Calculated properties

* La2GaAl2As (#44), +0.8% isotropic strain within the (001) plane: PBEsol volume per atom 23 Å3/atom
* CoNiCu2 (#47): MACE-MPA-0 (machine-learned potential) formation energy 0.1 eV atom⁻¹
* Sc2GaIn3N6 (Cm): PBEsol (remark: doubtful) harmonic average of the effective mass of holes over crystal directions 0.504 m_e
* Sr2RuSnO6 (I4/m), +4.5% uniaxial strain along [110]: MACE-MPA-0 (machine-learned potential) E(ε) − E(0) 12.54 meV/atom, uniaxial stress (tension positive) 6.513 GPa
* rock-salt SrSe (Fm-3m): PET-MAD-S 1.6+D3(BJ) (machine-learned potential) aggregate compressional wave velocity V_P 4.390 km s⁻¹, transverse elastic wave velocity in the polycrystal 2.629 km s⁻¹, Debye temperature from elastic constants 277.9 K
* ordered InP0.5Sb0.5 (#156), +1% isotropic strain within the (11-20) plane: SCAN computed E_gap 0.0 eV
* cubic potassium hexachlorostannate(IV) (#225): PBEsol formation energy -1.5 eV atom⁻¹ [measured: formation enthalpy -1518 kJ/mol (single crystal, 298 K)]
* zinc-blende ScN (F-43m): r2SCAN ε(0) 12 [measured: ScN (Fm-3m): static permittivity 29.5 (film, spectroscopic ellipsometry)]
* tungsten carbide (WC) (#186), +2% (0001) biaxial strain, out-of-plane dimension fixed: PBEsol density of states within about 0.2 eV of the Fermi energy 0.446 states/eV per atom, E(ε) − E(0) 13.88 meV/atom, mean in-plane stress σ_∥ (positive = tensile) 9.309 GPa
* tantalum(V) oxide (Ta2O5) (#25), +1.6% (001) biaxial strain, out-of-plane dimension fixed: SevenNet-l3i5 (machine-learned potential) (remark: doubtful) E(ε) − E(0) 10.25 meV/atom, mean in-plane stress σ_∥ (positive = tensile) 7.706 GPa
* InGa2P3 (#36): SevenNet-l3i5 (machine-learned potential) volume per atom 23 Å3/atom
* SrAl2TiO6 (#155): SevenNet-0+D3(BJ) (machine-learned potential) formation energy -2.9 eV atom⁻¹
* NbZrC (#156): PBE formation energy -0.6 eV atom⁻¹
* HfSnS4 (#164), -1.2% isotropic strain within the (0001) plane: vdW-DF-cx E(ε) − E(0) 3.345 meV/atom, mean in-plane stress σ_∥ (positive = tensile) -2.035 GPa
* SnSiO4 (P2), +1% biaxial strain in the (001) plane: PET-MAD-S 1.6+D3(BJ) (machine-learned potential) volume per atom 15 Å3/atom
* PbMg4SeTe4 (#160): LDA conduction-band effective mass 0.65 m_e
* Sr3AlAs3 (#64), -3% [100] uniaxial strain: r2SCAN maximum distance from Sr to its first-shell neighbors 3.662 Å, mean strain normal to the load axis 0.734 %
* YSbO4 (I41/amd): PBEsol elastic stiffness c33 283.8 GPa, elastic stiffness c44 51.61 GPa, polycrystalline Poisson's ratio ν (Hill average) 0.345, aggregate compressional wave velocity V_P 6.055 km s⁻¹, transverse elastic wave velocity in the polycrystal 2.944 km s⁻¹, Debye temperature from elastic constants 403.1 K
* MoSeTe, sheet: LDA (remark: doubtful) electron affinity (EA) 3.7 eV
* manganic phosphate (MnPO4) (#62): PBE+U volume per atom 12 Å3/atom
* zirconium germanate (ZrGeO4) (#119), +1.5% isotropic strain within the (110) plane: SevenNet-0 (machine-learned potential) E(ε) − E(0) 3.632 meV/atom, mean in-plane stress σ_∥ (positive = tensile) 2.966 GPa
* K4V2O5 (C2/c): PBE+U largest single-site spin moment (m_max) 1.790 Bohr magnetons
* K4TiSe4 (#215): PBEsol wavenumber of the lowest-lying optical phonon at the Brillouin zone centre (negative if imaginary) 34.53 1/cm, average electronic part of the relative permittivity 4.042
* C49 TiSi2 (Cmcm): PET-OMat-S (machine-learned potential) volume per atom 14 Å3/atom [measured: TiSi2 (Fddd): volume 14.14 Å³/atom (diffraction)]
* TlNdTe2 (R-3m): WC computed E_gap 0.0 eV
* silicon ditelluride (SiTe2), nanosheet: HSE06 (remark: doubtful: this k-mesh is coarse for a metal) work function φ 4.9 eV
* HfSiCN (#160): PBEsol (remark: doubtful: the cell is unstable against strain in DFT) elastic stiffness c11 383.9 GPa, elastic stiffness c12 249.6 GPa, elastic stiffness c13 95.94 GPa, elastic stiffness c33 518.1 GPa, elastic stiffness c44 -8.40 GPa
* tin(II) sulfide (SnS), nanosheet: HSE06 electron affinity (EA) 2.9 eV
* SnSi3O8 (Immm), +3% biaxial strain in the (010) plane, other dimensions held: r²SCAN+D3(BJ)-ATM computed E_gap 3.7 eV
* LaTiAl2O6 (#121), P = 1.5 GPa: SCAN conduction-band effective mass 1.36 m_e
* rutile titania (#136): rigid-ion Morse (force field) bulk modulus 227 GPa [measured: bulk modulus 206 GPa (rutile)]
* ordered Pd2Ge0.75Si0.25 (#187): MACE-MPA-0 (machine-learned potential) volume per atom 15 Å3/atom